First-principles data

| Compound | Symmetry | Case | Method | Remark | Result | expt. |
|---|---|---|---|---|---|---|
| LiLa2CuO2S2 | P-4m2 | +1.6% biaxial strain in the (100) plane | GW (G0W0 from HSE06) | - | calculated minimum direct energy gap 3.436 eV | - |
| In₄Cu₃ | R3̄m, No. 166 | - | MACE-MPA-0 (machine-learned potential) | - | ΔEf 0.07 eV per atom | - |
| Co₅NbTi₄ | P4/mmm, No. 123 | - | PBEsol | - | density of states within about 0.2 eV of the Fermi energy 0.969 states/eV per atom; spin polarisation in the vicinity of the Fermi level 14.98 %; maximum spin magnetic moment on a single atom 0.815 μ_B | - |
| stibnite antimony trisulfide | Pnma, No. 62 | +4.5% isotropic strain within the (001) plane | r2SCAN+D4 | - | average volume per atom 26.3 A^3/atom | unstrained Sb2S3 (Pnma): volume 24.38 Å³/atom (293 K, diffraction) |
| zinc-blende magnesium selenide | F4̄3m, No. 216 | - | PET-OMAD-S (machine-learned potential) | - | polycrystalline shear modulus in the Voigt-Reuss-Hill approximation 11.17 GPa; VRH Young's modulus 30.89 GPa; elastic stiffness c11 52.17 GPa; elastic stiffness c12 40.16 GPa; elastic stiffness c44 16.90 GPa; highest phonon frequency at q = 0 for the cell used in the calculation 301.8 cm^-1 | - |
| Zn₂PtNi₃La₄ | Cm, No. 8 | - | AM05 | doubtful: it includes the strain energy of another functional's geometry | ΔEf -0.47 eV per atom | - |
| CaZn7O8 | P3m1 | - | r²SCAN | - | softest optical mode frequency at q = 0 (negative if unstable) 84.03 cm^-1; mean high-frequency relative permittivity 4.152; static refractive index n(0) averaged over directions 2.038 | - |
| CuTlTe2 | I-42d | - | PET-MAD-S 1.6 (machine-learned potential) | without LO-TO splitting | top zone-centre optical mode 177 cm^-1 | - |
| AuNa₃O | Pm3̄m, No. 221 | - | LDA | - | calculated band gap Eg 0.98 eV | - |
| B₂NAs | I4̄2d, No. 122 | - | PBEsol | without LO-TO splitting | top zone-centre optical mode 876 cm^-1 | - |
| MoTaNb₄ | P3̄m1, No. 164 | - | r²SCAN | - | c-axis resistivity–mean free path product 5.826 10⁻¹⁶ Ω m² | - |
| LuZnPO | R-3m | - | PBEsol | - | ΔEf -1.86 eV per atom | - |
| AgIn2PSe2 | I-4m2 | +0.5% biaxial strain in the (001) plane | HSE06 | - | calculated band gap Eg 0.84 eV | - |
| 1T-Sc₂CCl₂ | - | - | r2SCAN+D3(BJ) | - | calculated density 3.195 g/cc; average nearest-neighbor distance ⟨dNN⟩ 2.428 angstrom; cell length a 3.424 angstrom; c lattice constant 8.850 angstrom; mean distance between the chlorine site and the 3 closest atoms 2.581 angstrom | a = 3.399, c = 8.858 Å (1T) |
| LuScCS | R3m | - | r²SCAN | - | ΔEf -1.60 eV per atom | - |
| Ga₇InSe₆S₂ | P3m1, No. 156 | at 2 GPa | r2SCAN+D3(BJ) | - | softest optical mode frequency at q = 0 (negative if unstable) 17.40 cm^-1 | - |
| In₂Mg₃AgLa | P4̄m2, No. 115 | - | HSE06 | - | density of states within about 0.4 eV of the Fermi energy 0.378 states/eV per atom; polycrystalline shear modulus in the Voigt-Reuss-Hill approximation 33.22 GPa; VRH Young's modulus 81.19 GPa; highest phonon frequency at q = 0 for the cell used in the calculation 229.2 cm^-1; enthalpy of mixing ΔH_mix from the P4/mmm end members LaAgIn₅ and LaAgMg₅ -97.78 meV per atom; Hill-averaged Poisson ratio 0.222 | - |
| GeSiO₄ | P222₁, No. 17 | - | HSE06 | - | calculated minimum direct energy gap 6.516 eV | - |
| Hf₂BaKO₆ | Fm3̄m, No. 225 | - | r²SCAN | - | calculated density 7.234 g/cc; mean distance between the hafnium site and the 6 closest atoms 2.082 angstrom | - |
| Zr₃S₅Se | Cm, No. 8 | lattice parameters set to Sn₃S₅Se values | r2SCAN+D3(BJ) | - | softest optical mode frequency at q = 0 (negative if unstable) 60.18 cm^-1 | - |
| Ga₂Mo₂LaC | P4/mmm, No. 123 | - | r²SCAN | - | density of states within about 0.2 eV of the Fermi energy 0.429 states/eV per atom | - |
| AgCsBr₂ | R3̄m, No. 166 | - | TM | - | electron band mass 0.31 m₀ | - |
| Ca2NI | P63/mmc | at 1 GPa | r²SCAN | - | cell length a 3.785 angstrom; c lattice constant 14.41 angstrom; calculated density 4.106 g/cc; average nearest-neighbor distance ⟨dNN⟩ 2.680 angstrom; minimum first-shell distance around I 3.256 angstrom; maximum first-shell bond length around iodine 3.256 angstrom | - |
| sulvanite-type copper vanadium telluride | P4̄3m, No. 215 | - | LDA | - | average volume per atom 23.4 A^3/atom | - |
| Bi2SO6 | C2/c | - | PBEsol | - | electron band mass 0.52 m₀ | - |
| AgSr₂Sb | R3̄m, No. 166 | - | r²SCAN | doubtful: the gap is so narrow that the bands may be inverted | hole effective mass (harmonic mean over directions) 0.082 m₀ | - |
| AlInP₂ | R3m, No. 160 | +1% isotropic strain within the (112̄0) plane | HSE06 | - | calculated band gap Eg 1.88 eV | Al0.5In0.5P (alloy, F-43m): smallest direct gap 2.61 eV (film, 6e+17 carriers per cm³, p-type cladding layer in laser structure, photoreflectance) |
| potassium hexafluoroplatinate(IV) (K₂PtF₆) | Fm3̄m, No. 225 | - | vdW-DF2 | - | average volume per atom 16.6 A^3/atom | K2PtF6 (P-3m1): volume 14.81 Å³/atom (diffraction) |
| Au₂Nb₃Ti₃ | R32, No. 155 | - | PET-MAD-S 1.6 (machine-learned potential) | without LO-TO splitting | top zone-centre optical mode 284 cm^-1 | - |
| MnMgC₂O₆ | R3̄, No. 148 | -0.5% isotropic strain within the (101̄0) plane | PBEsol | - | calculated band gap Eg 2.15 eV | - |
| CdLuAsS | R3m | on the lattice of CdInAsS | sX-LDA | - | calculated minimum direct energy gap 1.897 eV | - |
| GaInAu₂O₄ | Pnnm, No. 58 | - | B1WC | doubtful | calculated band gap Eg 1.00 eV | - |